Computed values

## rock-salt CsCl (Fm-3m), at 2 GPa
PBE+D3(BJ) results
remark: without LO-TO splitting
highest Γ-point phonon frequency: 126 1/cm
lab value: CsCl (Pm-3m): highest zone-centre phonon = 101 cm⁻¹ (film, far-infrared transmission)

## GeSSe, sheet, +2.4% uniaxial strain in its plane, at right angles to a shortest lattice vector
HSE06 results
remark: doubtful: the result may owe much to the strain of another method's geometry
theoretical smallest direct gap: 1.346 eV

## zinc-blende ZnS
PBEsol0 results
theoretical smallest direct gap: 3.828 eV
lab value: band gap = 3.66 eV (zincblende, 300 K)

## HfSi$_{4}$TaTi$_{2}$ (Pmmm, orthorhombic)
LDA results
remark: doubtful: it includes the strain energy of another functional's geometry
ΔH$_{f}$: -0.50 eV per atom

## Al$_{8}$EuSr (Cmmm, orthorhombic), -3% biaxial strain in the (001) plane
PET-OMat-S (machine-learned potential) results
E(ε) − E(0): 14.89 meV/atom
mean in-plane stress (negative in compression): -3.764 GPa

## LiPb (P-6m2, hexagonal)
revTPSS results
remark: doubtful
Fermi-surface average of v$_{F}$: 11.24 10⁵ m/s

## O$_{5}$SnW (I4mm, tetragonal)
LDA results
density: 4.944 g/cm3
average nearest-neighbour interatomic distance: 1.851 Å
a-axis length: 5.269 Å
c-axis lattice parameter: 9.255 Å
⟨d$_{NN}$⟩ (Sn site, 5-fold coordination): 1.973 Å

## AsB$_{3}$P$_{2}$ (I-4m2, tetragonal), +0.5% uniaxial strain along [100]
r²SCAN results
remark: without LO-TO splitting
highest Γ-point phonon frequency: 790 1/cm

## Cd$_{2}$FeNi$_{3}$O$_{8}$ (R-3m, rhombohedral)
r²SCAN results
maximum site-projected spin moment: 3.920 μ_B

## ordered Sn$_{2.5}$Ge$_{0.5}$C$_{2}$ (P3m1, trigonal)
TPSS results
remark: doubtful: it includes the strain energy of another functional's geometry
ΔH$_{f}$: 0.67 eV per atom

## InPt (Pm-3m, cubic), on the lattice of InRh
PBEsol results
remark: without LO-TO splitting
highest Γ-point phonon frequency: 160 1/cm

## Hf2Si2PCl (P4mm)
PBE results
volume: 17.2 Å³/atom

## CoPtSi$_{2}$ (P4mm, tetragonal)
PBE results
Fermi-surface average of v$_{F}$: 3.471 10⁵ m/s

## CoNiO2 (P2/m), -1.2% biaxial strain in the (001) plane
LDA results
remark: doubtful
density of states within about 0.4 eV of the Fermi energy: 0.970 states/eV per atom

## In$_{2}$LiMg$_{2}$Pd$_{3}$ (P-4m2, tetragonal)
MACE-MPA-0 (machine-learned potential) results
remark: without LO-TO splitting
highest Γ-point phonon frequency: 330 1/cm

## Sc2YAl3N6 (C2/m)
PBE results
density: 4.320 g/cm3
average nearest-neighbour interatomic distance: 2.070 Å
a-axis length: 9.985 Å
unit-cell parameter b: 4.451 Å
c-axis lattice parameter: 6.298 Å
β angle of the conventional unit cell: 109.2 degrees

## GeMnPd$_{3}$Si (Pnma, orthorhombic)
PBE results
ΔH$_{f}$: -0.49 eV per atom

## CrCuFeIn (P4mm, tetragonal)
PBEsol results
remark: not the ground state
magnetization M: 1.26 μ_B/atom

## H$_{6}$LaNd (R-3m, rhombohedral)
PET-OMat-S (machine-learned potential) results
lowest ω$_{opt}$(Γ) (< 0 if imaginary): 56.11 1/cm

## SSeSn (P6$_{3}$mc, hexagonal)
PBE+D3(BJ) results
remark: without LO-TO splitting
highest Γ-point phonon frequency: 318 1/cm

## zinc-blende gallium(III) nitride, -1.5% uniaxial strain along [111]
PBE results
ε$_{s}$: 10.9
lab value: unstrained GaN (zincblende, F-43m): static permittivity = 9.3

## Mn2Ni4HgSi (R-3m)
optB88-vdW results
remark: doubtful: it includes the strain energy of another functional's geometry
ΔH$_{f}$: -0.08 eV per atom

## T′-La2CuO4 (I4/mmm)
PBEsol results
volume: 14.0 Å³/atom
lab value: La2CuO4 (Cmce): volume = 13.63 Å³/atom (diffraction)

## Al$_{4}$NiPt$_{3}$ (R3, rhombohedral), +1.2% biaxial strain in the (0001) plane
MACE-MPA-0 (machine-learned potential) results
E(ε) − E(0): 3.761 meV/atom
mean in-plane stress (negative in compression): 3.465 GPa

## MgO$_{6}$Zn$_{5}$ (Cm, monoclinic), +1.6% biaxial strain in the (001) plane
r²SCAN results
theoretical smallest direct gap: 1.464 eV

## Li4GeO4 (P-1), -2% biaxial strain in the (001) plane
rigid-ion Morse (force field) results
E(ε) − E(0): 3.216 meV/atom
mean in-plane stress (negative in compression): -2.477 GPa

## hexagonal In$_2$GaAlS$_6$ (P-6m2)
PBE results
lowest ω$_{opt}$(Γ) (< 0 if imaginary): -127.1 1/cm

## palladium diantimonide (PdSb$_{2}$) (C2/c, monoclinic), -2.4% biaxial strain in the (001) plane
r²SCAN results
volume: 25.4 Å³/atom
lab value: unstrained PdSb2 (Pa-3): volume = 22.45 Å³/atom (diffraction)

## CrO$_{2}$Pd (R-3m, rhombohedral), +3.6% shear strain between [0001] and [1-100]
PBE results
remark: not the ground state; doubtful
density of states within about 0.2 eV of the Fermi energy: 0.329 states/eV per atom
spin polarization near E$_{F}$: 20.06 %

## NbSi$_{8}$Ti$_{2}$Zr (Pm, monoclinic), -2% uniaxial strain along [100]
PET-OMAD-S (machine-learned potential) results
E(ε) − E(0): 3.220 meV/atom
stress along the uniaxial loading direction (positive for tension): -3.506 GPa

## SnSiC2 (R3m), +1.6% biaxial strain in the (0001) plane
PBEsol results
E(ε) − E(0): 8.063 meV/atom
mean in-plane stress (negative in compression): 6.109 GPa

## CCr$_{2}$N (P4/mmm, tetragonal)
SevenNet-l3i5 (machine-learned potential) results
remark: not the ground state
volume: 8.8 Å³/atom